DFT results

According to r2SCAN0, AlB5N4P2 (R3, no. 146) has a calculated VBM–CBM gap of 4.31 eV. At the r2SCAN+D3(BJ) level, GaNaSe2 (Ibam, no. 72) shows a harmonic average of the effective mass of holes over crystal directions of 0.615 m0. At the rev-vdW-DF2 level, S8TaW3 (P-6m2, no. 187) shows a cell volume per atom of 18.3 A^3/atom. At the PBEsol level, Hf3NiO (Cmcm, no. 63) (on the lattice of Hf3NiN) shows a Debye temperature ΘD from the average sound velocity of 338.6 K. At the r2SCAN level, Ni2SnY2 (Immm, no. 71) shows a ΔHf of -0.61 eV per atom. At the MACE-MPA-0 (machine-learned potential) level, Nb2Ru (P-3m1, no. 164) shows a ΔHf of -0.22 eV per atom. Measurements on BaO3Zr (Pm-3m) find a Poisson's ratio of 0.237 (polycrystal, 96% dense, 298 K) and a Debye temperature of 544 K (from elastic constants, ultrasonic pulse echo). At the r2SCAN level, cubic BaO3Zr shows an isotropic Poisson ratio (VRH) of 0.244, a polycrystalline P-wave velocity of 6.953 km s⁻¹, a S-wave velocity of the polycrystalline material of 4.045 km s⁻¹ and a Debye temperature ΘD from the average sound velocity of 543.1 K. According to r2SCAN, rock-salt CTa (-3.6% biaxial strain in the (111) plane, other dimensions held) has a calculated VBM–CBM gap of 0.00 eV.